With DFT-PBEsol, we obtain for CuCdSn2O6 in R3 (P = 10 GPa) a magnetic moment of 0.10 μB per atom.
With DFT-PBEsol, we obtain for ordered MgS0.5Se0.5 in P-4m2 (under uniaxial strain of +1% in the [110] direction, other dimensions fixed) a lowest optical phonon at the zone centre (negative if imaginary) of 98.13 cm⁻¹, a mean electronic relative permittivity of 4.436 and a long-wavelength refractive index (mean over directions) of 2.106.
Calculations on ordered W0.5Mo0.5SeTe in P-6m2 (+2.4% biaxial strain parallel to (0001), zero out-of-plane strain) with PBE+D3(BJ) yield a mean distance to the nearest neighbour of 2.640 Å, a shortest distance from Se to its first shell of neighbours of 2.573 Å and a longest distance from Se to its first shell of neighbours of 2.573 Å.
Calculations on body-centered tetragonal ZnO (biaxially strained by +3% in the (001) plane) with DFT-PBEsol yield a volume of 12.8 Å³ per atom. Experimentally, unstrained ZnO (P63mc) has a volume of 11.90 Å³/atom (293 K, diffraction).
Calculations on 1T-HfSe2 in P-3m1 with CHGNet 0.3.0+D3(BJ) (machine-learned potential) (remark: without LO-TO splitting) yield a highest zone-center phonon of 214 cm⁻¹.
Calculations on ordered SrZr0.5Ti0.5O3 in Pmm2 with DFT-PBEsol yield a volume of 13.1 Å³ per atom.
Calculations on a 2D form of In2GaSe3 (uniaxial strain ε_xx = -1%, x ∥ shortest lattice vector) with DFT-PBEsol yield an electron affinity of 4.19 eV.
With MACE-MPA-0 (machine-learned potential), we obtain for Co2SiO4 in Fd-3m (under uniaxial strain of +2% in the [001] direction) a volume of 10.1 Å³ per atom. Measurements on unstrained Co2SiO4 (Pnma) find a volume of 10.51 Å³/atom (55 K, diffraction).
With DFT-r2SCAN, we obtain for alpha-quartz SiO2 in P3221 (-1.2% biaxial strain in the (0001) plane) an energy relative to the unstrained cell of 1.546 meV/atom and a mean in-plane stress, positive in tension of -1.171 GPa.
With DFT-PBE, we obtain for Mg6ZnO7 in R-3m (biaxially strained by -1.2% in the (0001) plane) an electron effective mass of 0.44 electron masses.
Calculations on Ni2Cu3 in C2/m (biaxially strained by -1% in the (001) plane) with DFT-PBE yield a lattice constant a of 7.886 Å, a lattice constant b of 3.559 Å, a lattice constant c of 5.620 Å, a density of 8.976 g/cm³, a mean distance to the nearest neighbour of 2.499 Å and a shortest distance from Cu to its first shell of neighbours of 2.504 Å.
Calculations on ordered Hf0.5Ti0.5N in P-6m2 with DFT-PBEsol yield a density of states within about 0.2 eV of the Fermi level of 0.273 states/eV per atom.